Simulation summary

| crystal | space group | case | method | result | measured |
|---|---|---|---|---|---|
| AgIrF$_6$ | No. 148 | - | r2SCAN+rVV10 | ΔE$_f$ -1.61 eV per atom | - |
| Li$_2$SiO$_3$ | No. 12 | - | DFT (PBE) | mass density 3.21 g/cm3; E$_{compound}$ − E$_{competing}$ phases 95 meV atom⁻¹; cohesive energy (E$_{coh}$) 5.30 eV per atom | Li2SiO3 (Cmc21): density 2.52 g/cm³ |
| K6MgBi3 | P63/mmc | - | DFT (PBEsol) | ΔE$_f$ -0.33 eV per atom | - |
| monoclinic TlGaS$_2$ | - | - | HSEsol | ΔE$_f$ -0.72 eV per atom | - |
| (S$_4$)(BBr$_4$)$_2$ | No. 2 | - | r2SCAN+rVV10 | mass density 3.42 g/cm3; E$_{compound}$ − E$_{competing}$ phases 34 meV atom⁻¹; cohesive energy (E$_{coh}$) 2.92 eV per atom | - |
| Ba(ClO$_4$)$_2$ | No. 70 | - | DFT (r2SCAN) | calculated band gap 6.71 eV | - |
| Li10Ge5IrO18 | P2/c | - | DFT (r2SCAN) | volume 9.1 Å3/atom | - |
| Ti2MoSn | Fm-3m | - | DFT (r2SCAN) | volume 17.0 Å3/atom | - |
| zinc blende MnSe | - | - | hybrid DFT (HSE06) | calculated band gap 3.30 eV | MnSe (F-43m): band gap 3.4 eV (film) |
| ZrNbRu2 | Fm-3m | (110) surface | DFT (r2SCAN) | workfunction 4.29 eV | - |
| TlCrF$_3$ | No. 140 | - | r2SCANh | volume 15.3 Å3/atom | - |
| MgB$_2$N$_2$ | No. 166 | - | hybrid DFT (HSE06) | volume 7.1 Å3/atom | - |
| CuMn$_2$F$_6$ | No. 12 | - | r2SCAN+U | calculated direct gap E$_g$^dir 0.77 eV | - |
| LiBH4 | Cc | - | DFT (r2SCAN) | high-frequency dielectric constant ε$_∞$ (r2SCAN) 2.49 | - |
| Pb$_4$SnSe$_5$ | No. 166 | - | r2SCAN+rVV10 | mass density 7.81 g/cm3; E$_{compound}$ − E$_{competing}$ phases 10 meV atom⁻¹; cohesive energy (E$_{coh}$) 3.56 eV per atom | - |
| FeNiPdPt | No. 131 | - | DFT (r2SCAN) | ΔE$_f$ -0.22 eV per atom | - |